Q: What does r2SCAN+D4 give for cubic CoSe2 (Pa-3)?
A: The compressional wave velocity vp is 4.91 km s⁻¹, the transverse sound velocity vt is 2.88 km s⁻¹ and the ΘD is 372 K.
Experimentally, it has a Debye temperature of 345 K (calorimetric, low-temperature specific heat).

Task: estimate the MS2 result for cubic NiSe2.
Answer: compressional wave velocity vp 4.82 km s⁻¹, transverse sound velocity vt 2.95 km s⁻¹ and ΘD 370 K
Measurements on it find a Debye temperature of 297 K (calorimetric, near 0 K, from T^3 law).

Q: What does r2SCAN+rVV10 give for Ir2EuSi2 (I4/mmm)?
A: The compressional wave velocity vp is 5.06 km s⁻¹, the transverse sound velocity vt is 3.07 km s⁻¹ and the ΘD is 391 K.
Measurements on it find a Debye temperature of 270 K (single crystal, calorimetric, low-temperature specific heat).

Q: What does rVV10 give for AlNdGe (I4_1md)?
A: The compressional wave velocity vp is 4.83 km s⁻¹, the transverse sound velocity vt is 2.85 km s⁻¹ and the ΘD is 330 K.

Q: What does rev-vdW-DF2 give for rock-salt LiF?
A: The compressional wave velocity vp is 7.29 km s⁻¹, the transverse sound velocity vt is 4.44 km s⁻¹ and the ΘD is 721 K.
In experiments on LiF (Fm-3m), the longitudinal speed of sound is 7.144 km/s (rock salt, 295 K, adiabatic, Hill average from single-crystal constants, ultrasonic pulse), the transverse speed of sound is 4.29 km/s (298 K) and the Debye temperature is 732 K (calorimetric, low-temperature limit).

Task: estimate the vdW-DF3-opt2 result for TaKO3 (Pm-3m).
Answer: compressional wave velocity vp 7.31 km s⁻¹, transverse sound velocity vt 4.29 km s⁻¹ and ΘD 600 K
Experimentally, TaKO3 (Pm-3m) has a Debye temperature of 594 K (cubic perovskite, from elastic constants, low-temperature limit).

Task: estimate the optB86b-vdW result for Co2Al5 (P63/mmc).
Answer: compressional wave velocity vp 7.47 km s⁻¹, transverse sound velocity vt 4.42 km s⁻¹ and ΘD 609 K
Experiment gives it a Debye temperature of 601 K (single crystal, calorimetric, relaxation calorimetry).

Task: estimate the revTPSS result for rutile CrO2 (P42/mnm).
Answer: compressional wave velocity vp 9.07 km s⁻¹, transverse sound velocity vt 4.86 km s⁻¹ and ΘD 748 K

Task: estimate the r2SCAN+D3 result for Al3Ni2Ce (P6/mmm).
Answer: compressional wave velocity vp 6.19 km s⁻¹, transverse sound velocity vt 3.71 km s⁻¹ and ΘD 486 K

Q: What does rVV10 give for rutile NiF2 (P42/mnm)?
A: The compressional wave velocity vp is 5.96 km s⁻¹, the transverse sound velocity vt is 2.77 km s⁻¹ and the ΘD is 399 K.
Measurements on NiF2 (P42/mnm) find a longitudinal speed of sound of 6.147 km/s (rutile, 300 K, isotropic Hill average from single-crystal elastic constants, ultrasonic pulse), a transverse speed of sound of 3.088 km/s (rutile, 300 K, isotropic Hill average from single-crystal elastic constants, ultrasonic pulse) and a Debye temperature of 461.9 K (rutile, 300 K, from elastic constants, from Hill average sound velocities at room temperature, ultrasonic pulse).

Q: What does rVV10 give for double perovskite WNiBa2O6?
A: The compressional wave velocity vp is 5.55 km s⁻¹, the transverse sound velocity vt is 3.01 km s⁻¹ and the ΘD is 417 K.

Task: estimate the OFR2 result for CrP4 (C2/c).
Answer: compressional wave velocity vp 8.33 km s⁻¹, transverse sound velocity vt 5.19 km s⁻¹ and ΘD 684 K

Task: estimate the r2SCAN+D3 result for HfRh3 (Pm-3m).
Answer: compressional wave velocity vp 5.57 km s⁻¹, transverse sound velocity vt 3.10 km s⁻¹ and ΘD 416 K
Measurements on HfRh3 (Pm-3m) find a Debye temperature of 400 K (calorimetric, annealed 3 h at 1700 C).

Q: What does r2SCAN+D3 give for zinc-blende ZnTe?
A: The compressional wave velocity vp is 3.88 km s⁻¹, the transverse sound velocity vt is 2.12 km s⁻¹ and the ΘD is 229 K.
As measured, it has a longitudinal speed of sound of 3.8 km/s (298 K) and a Debye temperature of 230 K (calorimetric, low-temperature heat capacity).

Task: estimate the MS2 result for spinel Rh2CuS4 (Fd-3m).
Answer: compressional wave velocity vp 5.30 km s⁻¹, transverse sound velocity vt 2.32 km s⁻¹ and ΘD 303 K

Task: estimate the LAK result for vulcanite CuTe.
Answer: compressional wave velocity vp 2.39 km s⁻¹, transverse sound velocity vt 1.25 km s⁻¹ and ΘD 133 K

Q: What does BEEF-vdW give for MgCaSi (Pnma)?
A: The compressional wave velocity vp is 6.81 km s⁻¹, the transverse sound velocity vt is 4.27 km s⁻¹ and the ΘD is 491 K.

Q: What does DFT (PBE) give for TiRh (P4/mmm)?
A: The compressional wave velocity vp is 5.55 km s⁻¹, the transverse sound velocity vt is 2.44 km s⁻¹ and the ΘD is 333 K.
In the lab, TiRh (phase not stated) shows a Debye temperature of 383 K (calorimetric).

Task: estimate the RPBE result for Al (Fm-3m).
Answer: compressional wave velocity vp 6.56 km s⁻¹, transverse sound velocity vt 3.30 km s⁻¹ and ΘD 430 K
In experiments on it, the longitudinal speed of sound is 6.42 km/s (approximate), the transverse speed of sound is 3080 m/s (mean value) and the Debye temperature is 408 K (single crystal, from elastic constants, from literature single-crystal elastic constants).

Q: What does r2SCAN meta-GGA give for AlTi3C2 (P6_3/mmc)?
A: The compressional wave velocity vp is 9.11 km s⁻¹, the transverse sound velocity vt is 5.70 km s⁻¹ and the ΘD is 801 K.
In experiments on it, the longitudinal speed of sound is 8.88 km/s (polycrystal, ultrasonic pulse-echo), the transverse speed of sound is 5.44 km/s (polycrystal, ultrasonic pulse-echo) and the Debye temperature is 758 K (312 MAX phase, from elastic constants).

Task: estimate the r2SCAN+rVV10 result for PtHg (P4/mmm).
Answer: compressional wave velocity vp 3.48 km s⁻¹, transverse sound velocity vt 1.46 km s⁻¹ and ΘD 189 K
As measured, PtHg (tetragonal, P4/mmm) has a Debye temperature of 206 K (from recoil-free fraction, in two-phase PtHg/Hg2Pt sample, 199Hg Mössbauer spectroscopy).

Q: What does r2SCAN+D3 give for AlB2-type CrB2 (P6/mmm)?
A: The compressional wave velocity vp is 9.83 km s⁻¹, the transverse sound velocity vt is 6.25 km s⁻¹ and the ΘD is 1025 K.
Experimentally, CrB2 (P6/mmm) has a Debye temperature of 545 K (calorimetric, low-temperature specific heat).

Task: estimate the DFT (PBEsol) result for rock-salt RbI (Fm-3m).
Answer: compressional wave velocity vp 2.23 km s⁻¹, transverse sound velocity vt 1.21 km s⁻¹ and ΘD 103 K
Experiment gives RbI (Fm-3m) a longitudinal speed of sound of 2.231 km/s (NaCl structure, polycrystal, derived from elastic constants and density, VRH average), a transverse speed of sound of 1.2 km/s (at 298 K) and a Debye temperature of 115 K (NaCl type).

Q: What does r2SCAN+D4 give for corundum-type Ti2O3?
A: The compressional wave velocity vp is 8.85 km s⁻¹, the transverse sound velocity vt is 4.58 km s⁻¹ and the ΘD is 701 K.
In experiments on it, the longitudinal speed of sound is 8.535 km/s (α-Al2O3 type, 296 K, Hill average of single-crystal constants, ultrasonic pulse), the transverse speed of sound is 4.543 km/s (α-Al2O3 type, 296 K, Hill average of single-crystal constants, ultrasonic pulse) and the Debye temperature is 674 K (calorimetric, specific heat).

Task: estimate the PBE+D3 result for Mo2BC (Cmcm).
Answer: compressional wave velocity vp 8.30 km s⁻¹, transverse sound velocity vt 4.79 km s⁻¹ and ΘD 728 K
Measurements on it find a Debye temperature of 529 K (orthorhombic, polycrystal, calorimetric, computed per mole of Mo atoms, not per all atoms).

Q: What does vdW-DF-cx give for IrNb3 (Pm-3n)?
A: The compressional wave velocity vp is 5.72 km s⁻¹, the transverse sound velocity vt is 3.04 km s⁻¹ and the ΘD is 390 K.
Measurements on IrNb3 (Pm-3n) find a Debye temperature of 409 K (polycrystal, calorimetric, low-temperature specific heat).

Task: estimate the optB86b-vdW result for chalcopyrite GaAgS2 (I-42d).
Answer: compressional wave velocity vp 4.37 km s⁻¹, transverse sound velocity vt 1.93 km s⁻¹ and ΘD 230 K
Experiment gives GaAgS2 (I-42d) a Debye temperature of 255 K (T → 0 K).

Q: What does OFR2 give for hcp Tm (P63/mmc)?
A: The compressional wave velocity vp is 3.10 km s⁻¹, the transverse sound velocity vt is 1.86 km s⁻¹ and the ΘD is 198 K.
In the lab, it shows a longitudinal speed of sound of 3.009 km/s (293 K), a transverse speed of sound of 1.809 km/s (293 K) and a Debye temperature of 191 K (298 K, from elastic constants).

Task: estimate the optB88-vdW result for rock-salt RbCl.
Answer: compressional wave velocity vp 3.24 km s⁻¹, transverse sound velocity vt 1.74 km s⁻¹ and ΘD 165 K
In experiments on it, the longitudinal speed of sound is 3.09 km/s (B1, polycrystal), the transverse speed of sound is 1.65 km/s (298 K) and the Debye temperature is 168 K (rocksalt, calorimetric, low-temperature limit).

Q: What does BLYP give for zhangpeishanite (BaClF)?
A: The compressional wave velocity vp is 3.76 km s⁻¹, the transverse sound velocity vt is 1.98 km s⁻¹ and the ΘD is 225 K.

Q: What does vdW-DF-cx give for PbF2 (Fm-3m)?
A: The compressional wave velocity vp is 3.64 km s⁻¹, the transverse sound velocity vt is 1.72 km s⁻¹ and the ΘD is 222 K.
In the lab, PbF2 (Fm-3m) shows a longitudinal speed of sound of 3.407 km/s (fluorite, single crystal, 298 K, Hill average of single-crystal constants, resonance), a transverse speed of sound of 1.72 km/s (fluorite, polycrystal) and a Debye temperature of 218 K (β).

Q: What does LAK give for alpha-Zn3P2?
A: The compressional wave velocity vp is 5.29 km s⁻¹, the transverse sound velocity vt is 2.99 km s⁻¹ and the ΘD is 370 K.
Measurements on it find a longitudinal speed of sound of 5290 m/s (polycrystal, ultrasonic), a transverse speed of sound of 2501 m/s (polycrystal, ultrasonic) and a Debye temperature of 320 K (tetragonal).